Calculated properties

Hf<sub>2</sub>Zr<sub>4</sub>CN<sub>5</sub> in P3m1, No. 156, neutral V<sub>Zr</sub> (site 4 of 4), supercell of 36 atoms by DFT-PBEsol => mean density of states in a window of roughly ±0.4 eV centred on E<sub>F</sub> 0.264 states/eV per atom
Ga2S2Se in Imm2 by DFT-PBE => E<sub>form</sub> -0.63 eV/atom
Mn<sub>2</sub>RuPtP<sub>2</sub> in Pmn2<sub>1</sub>, No. 31, (100) surface plane, d<sub>slab</sub> = 7.3 Å by PET-OMat-S (machine-learned potential) => γ<sub>surf</sub> 1.31 J/m²
Li<sub>2</sub>HCl in R-3m, No. 166, (11-20) surface plane, d<sub>slab</sub> = 15.0 Å by DFT-PBEsol => VBM depth below vacuum 5.45 eV
cubic GaSb, neutral Ga<sub>Sb</sub>, in the gallium-rich limit, using a cell of 32 atoms by DFT-PBEsol (remark: doubtful) => defect formation energy 0.50 eV
alpha-Ga<sub>2</sub>O<sub>3</sub> by DFT-PBEsol => mean atomic volume 9.7 Å3/atom; vs measured: Ga2O3 (C2/m): volume = 10.44 Å³/atom (273 K, diffraction)
TaNbW<sub>2</sub>Se<sub>8</sub> in Pmm2, No. 25 by r2SCAN+D3(BJ) => E<sub>form</sub> -0.77 eV/atom
Al2GaP2As in Imm2, (010) surface, 5.9 Å film by MACE-MPA-0 (machine-learned potential) => γ<sub>surf</sub> 0.72 J/m²
Sn<sub>3</sub>Si<sub>5</sub>C<sub>4</sub>Ge<sub>4</sub> in P3m1, No. 156, neutral V<sub>C</sub> (site 1 of 4), supercell of 48 atoms by DFT-PBEsol => mean density of states in a window of roughly ±0.4 eV centred on E<sub>F</sub> 0.246 states/eV per atom
Nb<sub>2</sub>CSn MAX phase, O<sub>C</sub>, 1 out of 8 by DFT-PBEsol => a-axis lattice constant 3.239 Å, c-axis length 13.66 Å, ⟨d<sub>NN</sub>⟩ (dopant site, 6-fold coordination) 2.200 Å, relative change in mean atomic volume -0.124 %
VO<sub>2</sub> in Pnma, No. 62, N<sub>O</sub> (2-fold site), 1 out of 16 by DFT-PBEsol => a-axis lattice constant 5.820 Å, lattice parameter b 3.775 Å, c-axis length 8.462 Å, ⟨d<sub>NN</sub>⟩ (dopant site, 2-fold coordination) 1.725 Å, relative change in mean atomic volume -0.342 %
Ir<sub>2</sub>PtCoSi<sub>4</sub> in Pm, No. 6 by DFT (LDA) => mean atomic volume 13.5 Å3/atom
AlB<sub>3</sub>N<sub>2</sub>P<sub>2</sub> in Cm, No. 8, (010) surface plane, d<sub>slab</sub> = 7.6 Å by PBE+D3 (remark: doubtful: it includes the strain energy of another functional's geometry) => γ<sub>surf</sub> 0.90 J/m²
NbSSe in Pm, No. 6, 2D sheet, 2-layer by PBE+rVV10L => mean density of states in a window of roughly ±0.2 eV centred on E<sub>F</sub> 0.776 states/eV per atom
IrCo<sub>2</sub>Pt in I-4m2, No. 119, (100) surface plane, d<sub>slab</sub> = 7.3 Å by SevenNet-l3i5 (machine-learned potential) => γ<sub>surf</sub> 2.62 J/m²
BaSrO4 in Pmn21, (100) surface, 10.1 Å film by DFT-PBEsol => mean NN distance 1.847 Å, slab thickness between the outermost nuclei 7.710 Å, minimum interatomic distance 1.486 Å
HgMnO<sub>3</sub> in Pm-3m, No. 221 by DFT (LDA) (remark: doubtful) => mean density of states in a window of roughly ±0.4 eV centred on E<sub>F</sub> 0.409 states/eV per atom, electron spin polarization in an energy window around E<sub>F</sub> 67.58 %
Cd<sub>6</sub>S<sub>5</sub>Se in Cm, No. 8 by RPBE+D3 => calculated max. energy gap near E<sub>F</sub> 1.139 eV, calculated ε(lowest unoccupied) − ε(highest occupied) 1.139 eV
GaAl<sub>2</sub>Sb<sub>3</sub>, (11-20)-oriented slab, parent-cubic {110} orientation, thickness of about 9 Å, with replacement of the outermost antimony by bismuth by DFT-PBEsol => VBM depth below vacuum 4.33 eV
D019 Ti<sub>3</sub>Ga, (0001) surface plane, d<sub>slab</sub> = 20.7 Å by DFT (LDA) (remark: doubtful: it includes the strain energy of another functional's geometry) => γ<sub>surf</sub> 2.24 J/m²
SnSi3O8 in Cmmm, neutral O vacancy (next to 3 Si), 24-atom cell, from the pure elements by MACE-MPA-0+D3(BJ) (machine-learned potential) => defect formation energy 6.90 eV
Fe in Fm-3m by WC (remark: doubtful) => magnetization M 0.00 μ_B/atom; vs measured: Fe (Im-3m): saturation moment per atom = 2.218 μB
Hf2ZrS6 in C2/m by PBE+rVV10L => calculated electronic band gap 0.76 eV
MgIn<sub>3</sub> in Pm-3m, No. 221, (111) surface plane, d<sub>slab</sub> = 10.7 Å by PBEsol+D3(BJ) => WF 3.90 eV